Heusler Co₂TiAl [Fm3̄m] / HSEsol / m_spin(Co) 1.47 Bohr magnetons; vs experiment: ordered moment 0.35 μB (for Co)
tetragonal CsO₂ / rev-vdW-DF2 / E_f -1.0 eV/atom; vs experiment: formation enthalpy -68.4 kcal/mol (298 K)
NiSO4·H2O [C2/c] / BEEF-vdW / C33 87.6 GPa / C44 33.0 GPa / C66 29.9 GPa
orthorhombic perovskite TbScO₃, based on the r2SCAN crystal structure / mTASK (remark: 4f levels left out) / theoretical bandgap 6.1 eV; vs experiment: TbScO3 (Pnma): optical gap 5.61 eV (extrapolated as a direct edge, at an unstated temperature, by spectroscopic ellipsometry, on a film)
cubic TiBr₄ / BEEF-vdW / E_f -1.3 eV/atom; vs experiment: formation enthalpy -616.5 kJ/mol, or -1.278 eV/atom (powder, 298.15 K, calorimetry of the direct reaction of titanium with bromine)
Ti₂GaN MAX phase / PBE+D3 / E_f -1.3 eV/atom
Rh₂O₃ [R3̄c], based on the r2SCAN crystal structure / DD-r2SCANH with spin-orbit coupling / theoretical smallest valence-to-conduction band separation at the same k-point 1.88 eV; vs experiment: Rh2O3 (III, Pbca): band gap 1.2 eV
Heusler Ni₂NbGa [Fm3̄m] / vdW-DF3-opt2 / E_f -0.4 eV/atom
rhombohedral CrBr₃ / B3LYP (remark: it relaxed far from the starting structure) / E_f -1.1 eV/atom; vs experiment: formation enthalpy -432.6 kJ/mol (298.15 K)
HfAg [P4/nmm] / PBEsol / average volume per atom 19 Å³/atom
beta-CdTeO₃ / PBE+D3 / average volume per atom 15 Å³/atom; vs experiment: volume 14.95 Å³/atom (293 K, diffraction)
CoS₂ [Pa3̄] / revTPSS / average volume per atom 14 Å³/atom; vs experiment: volume 14.16 Å³/atom (295 K, diffraction)
rock-salt CaS [Fm3̄m] / B3LYP (remark: of the electrons alone, at long wavelengths) / index of refraction (n) 2.09 / birefringence 0.000
pyrite FeS₂ [Pa3̄] / PET-OMat (a learned potential that was trained on PBE), at its own relaxed structure and not DFT's / average volume per atom 13 Å³/atom; vs experiment: volume 13.24 Å³/atom (diffraction)
K3YF6 [P21/c] / rev-vdW-DF2 / a-axis length 6.302 angstrom / lattice parameter b 6.589 angstrom / c-axis length 10.855 angstrom / β angle 124.18 deg; vs experiment: a = 6.338, b = 6.543 Å (single crystal, single-crystal X-ray diffraction, on the paper's own axes)
tetragonal TlInSe₂ [I4/mcm] / r2SCAN0 / average volume per atom 29 Å³/atom; vs experiment: volume 27.77 Å³/atom (diffraction)
Na3AlF6 [P21/c] / revTPSS / E_f -3.1 eV/atom; vs experiment: formation enthalpy -3301.2 kJ/mol
zinc-blende GaP [F-43m] / OFR2 / bulk modulus K 90 GPa; vs experiment: bulk modulus 88.3 GPa
LiSrAl₃N₄ [P1̄], based on the r2SCAN crystal structure / GLLB-SC / theoretical bandgap 5.6 eV; vs experiment: optical gap 4.7 eV
Zn₃As₂ [P4₂/nmc] / revPBE / a-axis length 8.513 angstrom / c-axis length 12.005 angstrom; vs experiment: a = 8.316, c = 11.76 Å (Zn3P2 type)
tetragonal Mo₂N / PBE+D3 / C33 413 GPa / C44 54.6 GPa / C66 157 GPa
NaCl-type SrO, based on the r2SCAN crystal structure / HISS / theoretical bandgap 5.6 eV; vs experiment: band gap 5.7 eV
Sc₅Pb₃ [P6₃/mcm] / r2SCAN0 / net magnetic moment μ 0.0 μB per atom
Cu₂NiSn [Fm3̄m] / HSE06 / average volume per atom 14 Å³/atom; vs experiment: volume 13.26 Å³/atom (diffraction)
tetragonal TlS [I4/mcm] / AM05 / a-axis length 7.823 angstrom / c-axis length 6.845 angstrom; vs experiment: a = 7.77, c = 6.79 Å (TlSe type, polycrystal, X-ray diffraction)
LuNi₂B₂C [I4/mmm] / vdW-DF-cx / E_f -0.5 eV/atom
BaLa₂ZnO₅ [I4/mcm] / PBEsol (remark: of the electrons alone, at long wavelengths) / index of refraction (n) 2.21 / birefringence 0.0285
perovskite KMgF₃ / LDA / static dielectric constant κ 7; vs experiment: static permittivity 5.39 (single crystal, infrared reflectivity at room temperature)
MnGeP₂ [I4̄2d] / vdW-DF3-opt2 (remark: in its own antiferromagnetic order) / net magnetic moment μ 0.0 μB per atom
full-Heusler Co₂VGa / r2SCAN / m_spin(Co) 1.10 Bohr magnetons / m_spin(V) 0.02 Bohr magnetons
ErVO4 [I41/amd] / optB86b-vdW / average volume per atom 13 Å³/atom; vs experiment: volume 13.17 Å³/atom (diffraction)
YNiAl2 [Cmcm] / LAK / a-axis length 4.069 angstrom / lattice parameter b 10.397 angstrom / c-axis length 6.865 angstrom